* zinc-blende BaS: r2SCAN volume 43.5 Å³ per atom [observed: BaS (Fm-3m): volume 32.58 Å³/atom (diffraction)]